First-principles data

spinel MgIn2S4 by r2SCAN+rVV10 → r2SCAN phonon thermal conductivity in the a direction at 300 K from Boltzmann transport theory 7.02 W/(m·K), κL along b at 300 K (r2SCAN, phonon BTE) 7.02 W/(m·K), c-axis phonon thermal conductivity κph at T = 300 K (Boltzmann transport equation, r²SCAN meta-GGA) 7.02 W/(m·K), r2SCAN BTE mean free path Λ50 at 50% thermal conductivity accumulation at 300 K 140.0 nm, Tr(κL)/3 of the isotopically pure material at 300 K (BTE, r2SCAN functional) 7.04 W/(m·K), fractional four-phonon contribution to the inverse lifetime of heat-carrying phonons at 300 K from Boltzmann transport theory at the r2SCAN level 8.3 %
rutile CrO2 (P42/mnm) by r2SCAN+U → B0 244 GPa [observed: bulk modulus 235 GPa (powder, high-pressure X-ray diffraction)]
Mg2TeS (I-42d) by Boltzmann equation in r2SCAN+rVV10 → wave-like tunneling fraction of the lattice thermal conductivity at 300 K from the Boltzmann transport equation with r2SCAN 1.38 %, max-to-min anisotropy ratio of the phonon thermal conductivity at 300 K from r²SCAN BTE calculations 1.04, r2SCAN BTE phonon thermal conductivity κph in the direction of poorest heat conduction at 300 K 8.22 W/(m·K), mean relative phonon linewidth at 300 K (BTE, r2SCAN) 0.85 %, r²SCAN+rVV10 κl,avg at T = 300 K 8.5 W/(m·K)
α-Zn2V2O7, (0 1 1)-oriented surface by r2SCAN → surface formation energy 0.56 J/m2
rhombohedral ZnGaPS (R3m, No. 160) by r2SCAN+rVV10 → density ρ 4.16 g/cc, energy relative to competing phases 25 meV per atom, crystal binding energy relative to isolated atoms 3.55 eV atom⁻¹
tetragonal Zr3SnO8 (I-42m, No. 121) by an optimally tuned hybrid with spin-orbit coupling → computed Eg 5.96 eV
KSn3As3 (Pnma) by HSE06 → computed Eg 0.87 eV
monoclinic ScZr4N4 (C2/m, No. 12) by anisotropic Eliashberg theory in r2SCAN → anisotropic Eliashberg Tc (r2SCAN) 5.5 K
orthorhombic GdV2O4 (Pnma, No. 62) by r2SCAN → atomic volume 10.9 Å³ per atom
cubic perovskite AgMgF3 (Pm-3m, No. 221) by r2SCAN+rVV10 → atomic volume 11.8 Å³ per atom
D022 NbAl3 by anisotropic Eliashberg theory in r2SCAN → anisotropic Eliashberg Tc (r2SCAN) 0.0 K [observed: NbAl3 (tI8 (Al3Ti type), I4/mmm): superconducting temperature 0.64 K]
Ba6In2O (P21/c) by r2SCAN → density ρ 4.91 g/cc, energy relative to competing phases 25 meV per atom, crystal binding energy relative to isolated atoms 3.12 eV atom⁻¹, DOS at the Fermi level 0.79 per eV per atom
FeSi (Pm-3m) by r2SCAN, with independent particles → film extinction coefficient at 193 nm 1.89, optical constant n of the film at a wavelength of 193 nm 3.32, thickness for OD 3 at 193 nm 52 nm
rhombohedral Fe8Co2Ga (R3m, No. 160) by r2SCAN → net magnetic moment μ 2.27 μB/atom
WZ InP by Boltzmann equation in the hybrid HSE06 → relative coherence contribution to the lattice thermal conductivity at 300 K (BTE, HSE06) 0.05 %, lattice thermal conductivity anisotropy ratio κ_max/κ_min at 300 K (BTE, HSE06) 1.01, phonon thermal conductivity κph at 300 K in the direction of poorest heat conduction, calculated with HSE06 70.4 W/(m·K), average phonon linewidth as a percentage of frequency at 300 K from a BTE calculation at the HSE06 level 0.24 %, HSE06-BTE ⟨κl⟩ at 300 K 70.55 W/(m·K) [observed: InP (phase not stated): thermal conductivity 0.68 W/(cm K) (polycrystal, 298 K, n-type, n = 6.3e16 cm-3 at 77 K)]
tetragonal Sr2Ta5O9 (P4/mmm, No. 123) by r2SCAN → shear modulus μ 120 GPa, Young's modulus 304 GPa